Calculations on NiSi2 (Fm-3m) with PBEsol yield an intrinsic resistivity at 300 K of 10.9 μΩ·cm. In the lab, it shows a resistivity of 50 μΩ cm (295 K).

Calculations on MgTiZn (P4/nmm) (using the MgHfZn cell parameters) with SOGGA11 yield a mean density of states in a window of roughly ±0.2 eV centred on E_F of 0.827 states/eV per atom.

Calculations on MoNi (P4/nmm) (using the TaNi cell parameters) with r2SCAN (remark: without LO-TO splitting) yield a highest phonon wavenumber at q = 0 (without LO–TO splitting) of 176 cm⁻¹.

With r²SCAN+D3(BJ)-ATM, we obtain for BaScLiSSe2 (Cmcm) (+2% biaxial strain in the (100) plane) an energy difference ΔE with respect to the unstrained lattice of 6.304 meV atom⁻¹ and an average in-plane stress (tensile positive) of 2.122 GPa.

Calculations on Li3Cl2At (Imm2) with PBEsol yield a cell volume per atom of 24.3 Å3/atom.

With r2SCAN, we obtain for In3As2Sb (P3m1) a lowest zone-centre optic mode frequency (negative when imaginary) of 34.69 cm⁻¹, a direction-averaged lattice contribution to the thermal conductivity at room temperature of 12.73 W/m-K, a phonon thermal conductivity κ_ph in the plane normal to c at room temperature of 13.05 W/m-K, a κ_L,c(300 K) of 12.10 W/m-K and an isotropic average of the lattice thermal conductivity tensor at room temperature in the absence of isotopic disorder of 12.78 W/m-K.

Calculations on MgSnAsP (I212121) (using the MgGeAsP cell parameters) with DD-RSH-CAM yield a theoretical band gap of 1.80 eV.

Calculations on In4BP3Sb2 (Cm) with PET-MAD-S 1.6+D3(BJ) (machine-learned potential) yield a polycrystalline shear wave velocity of 2.482 km/s and a θ_D from elastic constants of 281.4 K.

With MACE-MPA-0 (machine-learned potential), we obtain for BaIrRh (Imma) a modulus of rigidity (Hill average) of 33.72 GPa, a Young's modulus (Voigt–Reuss–Hill average) of 91.91 GPa, a Poisson's ratio from the Hill-averaged bulk and shear moduli of 0.363, a longitudinal sound velocity v_l (polycrystalline) of 3.689 km/s, a polycrystalline shear wave velocity of 1.712 km/s and a θ_D from elastic constants of 208.7 K.

With HSE06, we obtain for Mn3Ge (Fm-3m) a mean density of states in a window of roughly ±0.2 eV centred on E_F of 0.542 states/eV per atom, a spin polarization around the Fermi energy of -67.69 % and a largest single-site spin moment (m_max) of 4.277 μ_B. Measurements on Mn3Ge (D0_19, P63/mmc) find an ordered moment of 2.4 μB (for Mn, 77 K, composition Mn3.4Ge).

With r²SCAN+D3(BJ), we obtain for Bi2S2Te (C2/m) (uniaxially strained by +0.75% along [100]) a lattice parameter along the a axis of 7.252 Å, a cell length b of 4.146 Å, a c of 9.915 Å, a volumetric mass density of 7.011 g/cc, a mean distance to the closest neighbouring atom of 2.843 Å and a smallest first-neighbour distance of sulfur of 2.747 Å.

Calculations on Ba2YO4 (I4/mmm) with SevenNet-0 (machine-learned potential) yield a formation energy of -2.72 eV/atom.

With PBEsol, we obtain for Zr3Ti3Ge2Sb (P-62m) (remark: without LO-TO splitting) a highest phonon wavenumber at q = 0 (without LO–TO splitting) of 301 cm⁻¹.

With HISS+SOC, we obtain for kesterite Ag2ZnSiSe4 a theoretical direct band gap of 2.359 eV.

Calculations on Na2RbRhCl6 (R3) with PET-OMat-S+D3(BJ) (machine-learned potential) yield a modulus of rigidity (Hill average) of 8.48 GPa, a Young's modulus (Voigt–Reuss–Hill average) of 21.99 GPa, an elastic tensor component C11 of 31.99 GPa, an elastic tensor component C12 of 15.90 GPa, an elastic tensor component C13 of 12.94 GPa and an elastic tensor component C33 of 20.19 GPa.

Calculations on Cd2Sn2As2BiSb (C2) (uniaxially strained by +2.4% along [100]) with r²SCAN+SOC yield a cell volume per atom of 32.5 Å3/atom.